First-principles data

Within vdW-DF3-opt2, tetragonal WO3 (P4/nmm) (strained +2.25% in shear between [100] and [001]) (remark: doubtful) is found to have a hole effective mass mh* harmonically averaged over directions of 1.674 m_0. C4H10Se (P1) was studied in HSE06+D3(BJ), where its calculated Eg^dir equals 4.681 eV. Within r²SCAN, Ti2Mo2Ru (I4/mmm) ([100] axis strained uniaxially by -2.4%) is found to have a density of states within about 0.2 eV of the Fermi energy of 0.477 states/eV per atom, a strain energy of 11.37 meV atom⁻¹ and a uniaxial normal stress (compression negative) of -9.496 GPa. Be2Zn2STe3 (R3m) was studied in PET-OMat-S (machine-learned potential), where its lowest zone-center optical phonon frequency (negative if imaginary) equals 42.89 1/cm. CsMgIrCl6 (P312) was studied in PET-MAD-S 1.6 (machine-learned potential), where its ΔHf equals -1.57 eV per atom. PtMnPb2O6 (R-3) was studied in PBEsol+DMFT, where its largest long-lived d-shell local moment in the paramagnetic state equals 2.985 μ_B and its largest instantaneous d-shell magnetic moment equals 3.179 μ_B. Within HLE17, SrCdGeSe4 (Ama2) is found to have a calculated Eg^dir of 2.010 eV. Measurements on it find a band gap of 1.9 eV (orthorhombic). Within PBEsol, CrHf2Pd (Fm-3m) is found to have a density of 12.94 g cm⁻³, a mean nearest-neighbour distance of 2.780 Å, a unit-cell edge length a of 6.419 Å and a ⟨d⟩ from the Hf site to its 8 NNs of 2.780 Å. TiV5Ge2 (P-4m2) (pressure: 12 GPa) was studied in r²SCAN, where its cell volume per atom equals 12.9 Å³ per atom. Within PBEsol, BeZn2Se2Te (P3m1) is found to have a CBM effective mass of 0.12 m_0. Within r²SCAN, BaPdCuGa (R3m) is found to have a second-order elastic constant C33 of 86.42 GPa, a second-order elastic constant C44 of 10.04 GPa, an isotropic Poisson ratio (VRH) of 0.340, a polycrystalline longitudinal sound velocity of 3.547 km/s, a polycrystalline shear wave velocity of 1.746 km/s and an elastic Debye temperature θD of 204.2 K. Within PET-OMat-S (machine-learned potential), La2FeIr4Pb3 (P-4m2) is found to have a cell volume per atom of 22.4 Å³ per atom. Within HSE06, V4TiC5 (R-3m) is found to have a cell volume per atom of 8.9 Å³ per atom. Within PBEsol, orthorhombic Sr2Ge (Pnma) is found to have a calculated bandgap of 0.30 eV. karrooite (MgTi2O5) (Cmcm) (biaxially strained by -1.6% in the (010) plane) was studied in r²SCAN, where its unit-cell edge length a equals 3.679 Å, its unit cell dimension b equals 9.863 Å, its c-axis length equals 9.843 Å, its density equals 3.720 g cm⁻³, its mean nearest-neighbour distance equals 1.886 Å and its shortest O–neighbor distance in the first coordination shell equals 1.817 Å. Experimentally, MgTi2O5 (Cmcm) has a = 3.745, b = 9.728, c = 9.99 Å (diffraction, on the paper's own axes). Experimentally, unstrained MgTi2O5 (Cmcm) has a density of 3.66 g/cm³. Within PET-OMAD-S (machine-learned potential), NbZr2Ru4Ge2Si2 (Immm) is found to have a K0 of 190 GPa. Within r²SCAN, Li2LuMnSe4 (P2/m) is found to have a density of states within about 0.2 eV of the Fermi energy of 0.245 states/eV per atom, an electron spin polarization in an energy window around EF of 98.94 % and a maximum site-projected spin moment of 4.067 μ_B. Within HSE12, Sb2SSe2 (P-3m1) is found to have a calculated Eg^dir of 0.517 eV. In the lab, Sb2SSe2 (alloy, Pnma) shows a band gap of 1.25 eV (nanostructure, optical absorption). Within PBEsol, NdGaO3 (Pm-3m) is found to have a cell volume per atom of 11.2 Å³ per atom. Experiment gives NdGaO3 (Pnma) a volume of 11.44 Å³/atom (diffraction). Sc2SbSe (R-3m) ((11-20) in-plane biaxial strain of -3.6%, no out-of-plane cell relaxation) was studied in r²SCAN, where its mean nearest-neighbour distance equals 2.705 Å, its shortest Se–neighbor distance in the first coordination shell equals 2.674 Å and its largest Se–ligand distance in the first coordination shell equals 2.734 Å. Within PET-OMAD-S (machine-learned potential), CuGa2Te4 (I-42m) (initial structure Fmm2) is found to have a ΔHf of -0.21 eV per atom. Within HSE06, HfZrSi4C6 (Cm) (biaxially strained by +1% in the (001) plane) is found to have a largest Hf–ligand distance in the first coordination shell of 2.202 Å and a (001) out-of-plane strain of -1.054 %. Within SCAN+rVV10, SrIr3Ga2 (P6/mmm) (remark: doubtful) is found to have a density of states within about 0.2 eV of the Fermi energy of 0.539 states/eV per atom. Within GLLB-SC, SrPb2Te2Se (Immm) is found to have a CBM effective mass of 0.23 m_0. Ru4CoAu4 (I4/mmm) was studied in MS0, where its magnetic moment per atom equals 0.48 μB/atom. ZrMoSe2Te2 (P-3m1) was studied in HSE06 (remark: doubtful: it includes the strain energy of another functional's geometry), where its ΔHf equals -0.59 eV per atom. Within rVV10, Ar (Fm-3m) (pressure: 4.5 GPa) (remark: doubtful) is found to have a hole effective mass mh* harmonically averaged over directions of 1.458 m_0. LaAu6Si2 (P4/mmm) (biaxially strained by +1.6% in the (001) plane) was studied in PBEsol, where its density of states within about 0.2 eV of the Fermi energy equals 0.377 states/eV per atom and its direction-averaged in-plane stress σip (positive for tension) equals 0.510 GPa. RbK3I4 (Cmmm) (constrained to the RbTl3I4 lattice) was studied in HSE06, where its calculated bandgap equals 4.87 eV. In5GaN5As (Cm) (+2% biaxial strain in the (001) plane, other dimensions held) was studied in PET-MAD-S 1.6 (machine-learned potential), where its strain energy equals 10.45 meV atom⁻¹ and its direction-averaged in-plane stress σip (positive for tension) equals 4.857 GPa. TiPt3S4Se4 (P3m1) (at 1 GPa) was studied in HSE06+D3(BJ), where its density of states within about 0.4 eV of the Fermi energy equals 0.146 states/eV per atom. Within N12-SX, cubic double perovskite Ba2BiTaO6 is found to have a calculated Eg^dir of 3.914 eV. In experiments on Ba2BiTaO6 (R-3), the band gap is 3.2 eV (film, 40 nm, optical absorption).